First-principles data

Task: estimate the HSE06@PBE result for Ca3ZnO4 (Pm-3m).
Answer: theoretical energy gap 2.43 eV

Task: estimate the GFN1-xTB (tight binding) result for Ge3Si5C4 (Pm) (at 5 GPa).
Answer: theoretical energy gap 0.00 eV

In the lab, unstrained SnCs2Br3I3 (cubic, Fm-3m) shows a band gap of 1.43 eV.
Q: What does HSE06@PBE give for SnCs2Br3I3 (R3m) (+2% equibiaxial strain in (11-20))?
A: The theoretical energy gap is 1.41 eV.

Task: estimate the LDA result for ZrHf3 (Pmm2) (at 1 GPa).
Answer: theoretical energy gap 0.00 eV

Task: estimate the LDA+U result for VHf3S8 (P-3m1) (ε_biax = +2% in the (0001) plane, all other strains zero).
Answer: theoretical energy gap 0.00 eV

Q: What does PBE give for a 2D form of Sb2Te3 (uniaxial strain of +1.6% parallel to the shortest primitive vector, no Poisson relaxation)?
A: The theoretical energy gap is 0.57 eV.

Task: estimate the LDA result for Co3Fe (Cmmm) (-2.4% equibiaxial strain in (001)).
Answer: theoretical energy gap 0.00 eV

In the lab, Ba2BiNbO6 (double perovskite, R-3) shows a band gap of 2.8 eV (film, 300 K, UV-vis-NIR absorption).
Q: What does r2SCAN give for Ba2BiNbO6 (Pmm2)?
A: The theoretical energy gap is 1.58 eV.

Q: What does PBEsol give for GaLi4BSb2 (R-3m) (at 3 GPa)?
A: The theoretical energy gap is 0.00 eV.

In the lab, unstrained PbSnO3 (Fd-3m) shows a band gap of 2.8 eV (powder, UV-vis diffuse reflectance).
Q: What does PBEsol give for PbSnO3 (Amm2) (-3.6% equibiaxial strain in (001))?
A: The theoretical energy gap is 1.40 eV.

In experiments on unstrained PtS2 (P-3m1), the band gap is 0.95 eV.
Q: What does HSE06 give for PtS2 (P-3m1) (uniaxially strained by -1.5% along [11-20])?
A: The theoretical energy gap is 0.58 eV.

Q: What does HSE06 give for Cu2InGaO4 (Pmma) (+4.5% uniaxial strain along [001])?
A: The theoretical energy gap is 1.60 eV.

Task: estimate the PBE+SOC result for MoSnTi2S8 (C2/m) (under +5.4% shear between [010] and [100]).
Answer: theoretical energy gap 0.00 eV

Q: What does r²SCAN+rVV10 give for Rb2SnGeI6 (P4/mmm)?
A: The theoretical energy gap is 0.00 eV.

Q: What does HSE06@PBE give for ZrHf3O8 (Pmm2) (at the lattice parameters of Hf3GeO8)?
A: The theoretical energy gap is 6.39 eV.

Q: What does HSEsol give for TaInO3 (R32)?
A: The theoretical energy gap is 0.24 eV.

Task: estimate the TPSS result for MoWS3O (P1).
Answer: theoretical energy gap 0.00 eV

Measurements on unstrained BAs (cubic (zinc blende), F-43m) find a band gap of 1.82 eV (single crystal, 300 K, UV-visible absorption).
Task: estimate the WC result for wurtzite BAs (P63mc) (-2% biaxial strain in the (0001) plane).
Answer: theoretical energy gap 0.93 eV

Task: estimate the HSE06 result for a 2D form of InSe (isotropic in-plane strain of +2%) (remark: doubtful: the step to a band edge, which was taken from another method's bands, may not hold here).
Answer: theoretical energy gap 1.77 eV

Q: What does PBE give for NiCoSi4 (R-3m) (+3% equibiaxial strain in (10-10))?
A: The theoretical energy gap is 0.00 eV.

Q: What does PBE give for Al2CuPd (P-3m1) (at the lattice parameters of AuCuAl2)?
A: The theoretical energy gap is 0.00 eV.

Q: What does HSE06 give for V2SnMgO8 (Amm2)?
A: The theoretical energy gap is 2.17 eV.

Experimentally, unstrained AlSb (phase not stated) has a band gap of 1.65 eV (77 K, indirect).
Q: What does GW (G₀W₀@PBEsol) give for wurtzite AlSb (ε_biax = -4.5% in the (0001) plane, all other strains zero)?
A: The theoretical energy gap is 1.39 eV.

Task: estimate the r2SCAN result for Ti3TaSi4 (Pmmm) (ε_biax = +4.5% in the (001) plane, all other strains zero).
Answer: theoretical energy gap 0.00 eV